Computed values

DFT-r2SCAN predicts that LaFeN2 (I-42d) (remark: the magnetic order is undecided) has a largest atomic moment of 3.22 μB and a magnetisation of 0.00 T.
r2SCAN+U predicts that V3O4F2 (Pmn21) has a largest atomic moment of 1.49 μB and a magnetisation of 0.61 T.
DFT-r2SCAN gives La2Cu2O5 (P4/mmm) a largest atomic moment of 0.68 μB, a magnetisation of 0.00 T and a lead of parallel spins over the best other order of -81 meV per magnetic atom.
DFT-r2SCAN gives Mn5Co8Ge3 (Cmmm) a largest atomic moment of 3.21 μB, a magnetisation of 1.46 T, a size of the spin polarisation at Fermi level of 90 % and a lead of parallel spins over the best other order of 69 meV per magnetic atom.
PBE+U predicts that Ru4Co3CuO12 (Im-3) has a largest atomic moment of 2.17 μB, a magnetisation of 0.00 T and a size of the spin polarisation at Fermi level of 47 %.
r2SCAN+U gives MnSr4O5 (P21/m) a largest atomic moment of 4.28 μB, a magnetisation of 0.00 T and a lead of parallel spins over the best other order of -5 meV per magnetic atom.
DFT-r2SCAN gives Fe3Ge2Sb (P6/mmm) a largest atomic moment of 2.53 μB, a magnetisation of 0.00 T, a size of the spin polarisation at Fermi level of 0.0 % and a lead of parallel spins over the best other order of -14 meV per magnetic atom.
DFT-r2SCAN predicts that RhEuGeH (P4/nmm) has a largest atomic moment of 6.52 μB, a magnetisation of 1.18 T, a size of the spin polarisation at Fermi level of 75 % and a lead of parallel spins over the best other order of 9 meV per magnetic atom.
r2SCAN+U predicts that Fe2Mn3F12 (P622) has a largest atomic moment of 4.10 μB, a magnetisation of 0.19 T and a lead of parallel spins over the best other order of -66 meV per magnetic atom.
r2SCAN+rVV10 predicts that MoNbSe4 (Pm) has a largest atomic moment of 0.32 μB, a magnetisation of 0.00 T and a lead of parallel spins over the best other order of -22 meV per magnetic atom.
DFT-r2SCAN gives EuLiSb (P63/mmc) a largest atomic moment of 6.94 μB, a magnetisation of 1.01 T, a size of the spin polarisation at Fermi level of 100 % and a lead of parallel spins over the best other order of 5 meV per magnetic atom.
r2SCAN+U+rVV10 predicts that FeCa4O5 (C2/m) has a largest atomic moment of 3.48 μB, a magnetisation of 0.00 T and a lead of parallel spins over the best other order of -15 meV per magnetic atom.
r2SCAN+U gives WF3 (Pm-3m) a largest atomic moment of 1.50 μB, a magnetisation of 0.00 T and a lead of parallel spins over the best other order of -110 meV per magnetic atom.
r2SCAN+rVV10 predicts that FeO2H (P63/mmc) has a largest atomic moment of 3.91 μB, a magnetisation of 0.00 T and a lead of parallel spins over the best other order of -56 meV per magnetic atom. In experiments on FeO2H (α (goethite), Pnma), the ordered moment is 4 μB (for Fe). In experiments on FeO2H (α, goethite, Pnma), the saturation magnetisation is 0.0025 T (298 K, approximate, weak ferromagnetism of antiferromagnet).
DFT-r2SCAN gives Cu7O8 (Immm) a largest atomic moment of 0.72 μB, a magnetisation of 0.08 T, a size of the spin polarisation at Fermi level of 15 % and a lead of parallel spins over the best other order of -38.5 meV per magnetic atom.
r2SCAN+U gives CrMnTbO6 (Cmcm) (remark: 4f moments left out) a largest atomic moment of 2.49 μB, a magnetisation of 0.00 T and a lead of parallel spins over the best other order of -13 meV per magnetic atom.
r2SCAN+U gives Cu2CoCrO4 (P-3m1) a largest atomic moment of 2.40 μB, a magnetisation of 0.00 T and a lead of parallel spins over the best other order of -33 meV per magnetic atom.
r2SCAN+U gives BaMnSi2O6 (Pmn21) a largest atomic moment of 4.09 μB, a magnetisation of 0.00 T and a lead of parallel spins over the best other order of -19 meV per magnetic atom.
r2SCAN+U predicts that MnSrO3 (R-3m) has a largest atomic moment of 2.51 μB, a magnetisation of 0.00 T and a lead of parallel spins over the best other order of -80 meV per magnetic atom. Measurements on MnSrO3 (Pm-3m) find an ordered moment of 2.6 μB (for Mn, 77 K, neutron diffraction).
DFT-r2SCAN predicts that Sc7Mg3Zr2Si8 (P2/m) has a largest atomic moment of 0.11 μB, a magnetisation of 0.02 T, a size of the spin polarisation at Fermi level of 6 % and a lead of parallel spins over the best other order of 2 meV per magnetic atom.
r2SCAN+U predicts that MoFeF6 (P2/c) has a largest atomic moment of 4.07 μB, a magnetisation of 0.00 T and a lead of parallel spins over the best other order of -81 meV per magnetic atom.
r2SCAN+rVV10 gives CuKBr3 (P21/c) a largest atomic moment of 0.49 μB, a magnetisation of 0.00 T and a lead of parallel spins over the best other order of -11 meV per magnetic atom.
DFT-r2SCAN gives CuAuF6 (R-3) a largest atomic moment of 0.96 μB and a magnetisation of 0.00 T.
r2SCAN+U predicts that Sr4Fe3HfO12 (R-3) has a largest atomic moment of 3.37 μB, a magnetisation of 0.58 T and a lead of parallel spins over the best other order of 26 meV per magnetic atom.